DFT results

ZnGeN2 in I-42d, +1% biaxial strain in the (001) plane, other dimensions held; PBE0; calculated energy band gap 3.52 eV [measured: unstrained ZnGeN2 (Pna21): band gap = 3.4 eV (photoluminescence)]
V4AlZn5 in P1; HISS (remark: doubtful: the cell and its end members may not have kept one structure); ΔH_mix relative to V2Al3 (C2/m) and V2Zn3 (C2/m) 94.21 meV/atom
In3AlAs3P in R3m; r2SCAN (remark: without LO-TO splitting); highest Γ-point phonon frequency 423 cm⁻¹
Mn3Si in Pm-3m; MS-PBEl; volume 11.4 A^3/atom [measured: Mn3Si (Fm-3m): volume = 11.71 Å³/atom (diffraction)]
half-Heusler ScAuSn in F-43m, -1% uniaxial strain along [001]; HSE06; calculated energy band gap 0.26 eV
Si6CGe5 in C2; HSE06; calculated energy band gap 0.69 eV
W2RuNi in Pmm2; r2SCAN; heat of formation 0.10 eV atom⁻¹
Nb5TaIr2 in P-4m2; SevenNet-l3i5 (machine-learned potential); G_VRH 43.67 GPa; Young's modulus (Voigt–Reuss–Hill average) 123.2 GPa; C11 304.6 GPa; C12 197.0 GPa; C13 195.1 GPa; C33 290.4 GPa
ZrSe5 in Cmcm; optPBE-vdW (remark: without LO-TO splitting); highest Γ-point phonon frequency 289 cm⁻¹
CdNiOS in P4/nmm; PBEsol; lowest zone-center optical phonon frequency (negative if imaginary) 30.35 cm⁻¹
RuB in P63/mmc; HSE12s; calculated energy band gap 0.00 eV
Mg3Y2Hf in P4/mmm; r2SCAN; heat of formation 0.01 eV atom⁻¹
AgSnGaF6 in P3; r²SCAN+rVV10 (remark: doubtful); CBM effective mass 1.28 m0
Hg3Ga3SbAs2Te3 in Cm; HSE06 (remark: doubtful: it includes the strain energy of another functional's geometry); heat of formation -0.26 eV atom⁻¹
Na2Ga2OSe3 in C2; MACE-MPA-0+D3(BJ) (machine-learned potential) (remark: without LO-TO splitting); highest Γ-point phonon frequency 598 cm⁻¹
Ba2NiHg in R3m; r2SCAN; average DOS within approximately ±0.2 eV of the Fermi level 0.852 states/eV per atom; avg. Fermi velocity vF 3.063 10⁵ m/s